Computed values

Formula  Space group  System  experimental value  Theory  Result
BaO6W2  No. 12  -  -  r2SCAN+U  enthalpy of formation -2.47 eV per atom
Ga2Te5  No. 87  temperature: 300  -  r2SCAN+rVV10  r2SCAN BTE lattice thermal conductivity along c at 300 K 4.28 W/m-K
P2S3  No. 13  temperature: 300  -  Boltzmann equation in the hybrid HSE06+D3  average lattice thermal conductivity at 300 K from the Boltzmann transport equation (HSE06) 4.27 W/m-K; lowest principal lattice thermal conductivity (LTC) at 300 K from an HSE06 phonon BTE calculation 0.84 W/m-K; ratio of maximum to minimum directional lattice thermal conductivity at 300 K from the Boltzmann transport equation with HSE06 9.60; average phonon broadening relative to mode frequency at 300 K from the BTE with the HSE06 hybrid functional 1.00 %; off-diagonal share of the lattice thermal conductivity at 300 K in an HSE06 BTE calculation 6.00 %
Ac2O7Ti2  No. 74  -  -  r2SCAN  net spin moment 0.00 μ_B/atom
Pa2Fe3Co  Cm  -  -  r2SCAN  mass per unit volume 11.63 g/cm3; formation energy ΔE_cp relative to the most competing phases 107 meV per atom; atomization energy per atom 5.23 eV per atom; density of states at the Fermi energy 0.87 per eV per atom
Cd2O3Zn  No. 44  -  -  HSE06  calculated min. direct gap 1.26 eV
AsPd5Sc  No. 123  -  -  r2SCAN  enthalpy of formation -0.73 eV per atom
K2S4U  No. 139  -  -  r2SCAN with independent particles and HSE06's gap, at long wavelengths  IPA birefringence Δn(0) in the static limit 0.236; long-wavelength refractive index (IPA) 2.57
O3PdZn2  No. 71  -  -  r2SCAN+rVV10  modulus of elasticity in shear 31 GPa; Young's modulus E 86 GPa
As3Ca4KO12  No. 15  -  -  r2SCAN  enthalpy of formation -2.42 eV per atom
AsSc3Se2(10-1) surface  No. 15  -  -  r2SCAN  surface energy σ 0.60 J m-2
O2V  No. 119  double counting: following, bands: r2scan, kelvin: 600, wavelength: 633  O2V (monoclinic M1, P21/c): band gap = 0.6 eV  r2SCAN+DMFT at 600 K with no U on the anions  calculated paramagnetic-state gap in the dynamical mean-field theory calculation of optical properties 0.0 eV; DMFT-calculated reflectivity R at λ = 633 nm 8 %; α_DMFT(λ = 633 nm) 6.8 per μm; DMFT optical spectral weight below 0.5 eV relative to band theory 107 %; solar absorptance α_s of the smooth metallic surface (DMFT) 74 %; DMFT luminous transmittance of a 10 nm thick film 89 %
GaHfNbO6  No. 7  -  -  HSE06  calculated bandgap energy 4.60 eV
phenacite-type GeO4Zn2  -  -  density = 4.823 g/cm³ (R-3)  r2SCAN  mass per unit volume 4.78 g/cm3; formation energy ΔE_cp relative to the most competing phases 8 meV per atom; atomization energy per atom 4.34 eV per atom
BiMg2NaSe  No. 14  -  -  r2SCAN+rVV10  V/N 27.1 Å^3/atom
C2Ga6Ta9W(11-22) surface  No. 149  -  -  r2SCAN  surface energy σ 2.48 J m-2
orthorhombic O12W3Y2  No. 60  -  -  r2SCAN, of the electrons alone, at long wavelengths  real part of the refractive index 1.629; birefringence magnitude 0.020
S2Sc3Si  No. 71  spin-orbit: if heavy  -  r2SCAN  lowest principal value of ρ_e-ph at 300 K from r2SCAN with any correction for spin-orbit interaction 15.46 micro-ohm cm; maximum-to-minimum directional resistivity ratio from r2SCAN with any spin-orbit coupling correction 1.20; phonon contribution to the resistivity at 77 K from Ziman's formula with the r2SCAN functional and any spin-orbit coupling (SOC) correction 1.55 micro-ohm cm; temperature coefficient of the phonon-limited resistivity at 300 K (r2SCAN, with any spin-orbit correction) 0.401 % per K; Drude momentum relaxation time of electrons at 300 K in r2SCAN, with any spin-orbit coupling correction included 16.2 fs; plasma energy ħω_p (r2SCAN) 4.18 eV
GeS4Si  No. 82  -  -  HSE06  net spin moment 0.00 μ_B/atom
BaH8O12PdSc4  No. 2  -  -  r2SCAN+rVV10  mass per unit volume 4.17 g/cm3; formation energy ΔE_cp relative to the most competing phases 61 meV per atom; atomization energy per atom 5.19 eV per atom
Al3SiP2ON7  Pm  (010) surface  -  r2SCAN  surface energy σ 2.43 J m-2
InSe2Sn2Te(101) surface  No. 44  -  -  r2SCAN  surface energy σ 0.22 J m-2
vasilite (Pd16S7)  -  (110) facet  -  r2SCAN  surface energy σ 1.07 J m-2
CaGa2Al2Ti5N10  P3m1  -  -  r2SCAN  V/N 10.4 Å^3/atom